[DFT-PBEsol] NbZrPb2O6 (Fm-3m), +2.4% biaxial strain in the (001) plane, other dimensions held: calculated band gap E_g = 0.00 eV
[DFT-PBE] WZrTe8 (P422): lattice parameter a = 6.607 Å, lattice parameter c = 7.029 Å, density = 7.012 g/cm³, ⟨d_NN⟩ = 2.874 Å
[MACE-MPA-0 (machine-learned potential)] vanadium diarsenide (P6_222): volume = 15.1 Å3/atom
[DFT-PBEsol] Sn2Hf2TeS3Se4, two-dimensional crystal, +1% biaxial strain in its plane: E_vac − E_VBM = 5.95 eV
[DFT-PBEsol] Ge5Si7 (Cm) (remark: doubtful): electron effective mass = 0.26 m₀
[PET-OMAD-S (machine-learned potential)] cubic MoPbO3, at 6 GPa (remark: without LO-TO splitting): highest optical phonon frequency at Γ = 609 cm-1
[DFT-PBE] VTiO4 (P-42_1m), -3% uniaxial strain along [001]: mean density of states in a window of roughly ±0.4 eV centred on E_F = 0.383 states/eV per atom, spin polarisation near the Fermi level = 79.48 %, maximum atom-resolved spin moment = 0.709 μB
[WC] zinc-blende ZnS, +2% biaxial strain in the (111) plane: volume = 20.3 Å3/atom; vs observed: unstrained ZnS (F-43m): volume = 19.78 Å³/atom (diffraction)
[MACE-MPA-0 (machine-learned potential)] K2OsCl4Br2 (Imm2) (remark: without LO-TO splitting): highest optical phonon frequency at Γ = 307 cm-1
[DFT-PBEsol] Zn4GeS6 (Cc): electron effective mass = 0.27 m₀
[DFT (LDA)] SnGe3Se3Te (Pm), -0.75% uniaxial strain along [010] (remark: doubtful): electron effective mass = 0.22 m₀
[DFT-PBE] AlGaIn3P5 (Cm): density = 4.119 g/cm³, ⟨d_NN⟩ = 2.439 Å, lattice parameter a = 13.54 Å, b-axis length = 4.083 Å, lattice parameter c = 9.989 Å, β angle of the conventional unit cell = 119.5 deg
[revPBE] CuPt-ordered In0.5Al0.5P: hole effective mass (harmonic mean over directions) = 0.271 m₀
[DFT-PBE] AlNaK2As2 (Ibam): wavenumber of the lowest-lying optical phonon at the Brillouin zone centre (negative if imaginary) = 73.94 cm-1
[DFT-PBE] SnPbSTe (R3m), +1.2% biaxial strain in the (0001) plane: E(ε) − E(0) = 1.901 meV atom⁻¹, average in-plane normal stress (+ tensile, − compressive) = 0.819 GPa
[DFT-HSE06] pyrochlore Lu2Ti2O7 (Fd-3m): calculated minimum direct band gap = 4.145 eV